First-principles data

compound; space group; method; volume [Å³ per atom]; expt.
ZrAuGa; F-43m; HSE06; 20.4; -
PtSn4; Ccce; r²SCAN; 24.0; volume = 23.39 Å³/atom (diffraction)